DFT (r2SCAN) predicts that BaMnSb2 [I4/mmm] (+1.5% [110] uniaxial strain) has a magnetic moment of 0.00 μB/atom.

SevenNet-l3i5 (machine-learned potential) predicts that InGaNSb [R3m] (ε_biax = +2.4% in the (10-10) plane) has a volume of 22.9 Å³/atom.

DFT-PBEsol predicts that TlMnF4 [P-43m] has a formation energy of -1.89 eV/atom.

DFT-PBEsol gives B2 HfRu [Pm-3m] (-3% biaxial strain in the (110) plane, other dimensions held) a lowest optical phonon at the zone centre (negative if imaginary) of 186.3 cm⁻¹.

GW (G0W0 from PBE) gives BAlNP [R3m] (+2% biaxial strain in the (0001) plane) a calculated band gap of 1.90 eV.

DFT-PBEsol gives ZrNb7 [P2/m] (ε_biax = -2.25% in the (100) plane) a calculated band gap of 0.00 eV.

DFT (LDA) predicts that Ac2ZnSn [Fm-3m] ((001) plane strained biaxially by +1%, remaining dimensions unchanged) has a density of states within about 0.2 eV of the Fermi level of 0.882 states/eV per atom, a mean Fermi velocity of 3.677 10⁵ m/s, an energy relative to the unstrained cell of 1.985 meV/atom and a mean in-plane stress, positive in tension of 1.087 GPa.

DFT-PBE predicts that CoGa3 [P42/mnm] (-1% [100] uniaxial strain) has a volume of 15.9 Å³/atom. When unstrained CoGa3 (P42/mnm) is measured, the volume is 15.60 Å³/atom (diffraction).

DFT (LDA) gives ZrGeSiS6 [P2] (remark: doubtful: it relaxed to a cell whose proportions differ from the given one's by over 8%) a volume of 30.0 Å³/atom.

rSCAN gives AgNaBr2 [R-3m] a calculated smallest direct gap of 2.862 eV.

DFT-PBEsol gives Ta3Nb4N7 [C2/m] a shortest distance from Ta to its first shell of neighbours of 2.149 Å and a longest distance from Ta to its first shell of neighbours of 2.181 Å.

LAK predicts that B2 LuAu [Pm-3m] (+3% biaxial strain in the (001) plane) (remark: doubtful) has an energy relative to the unstrained cell of 10.50 meV/atom.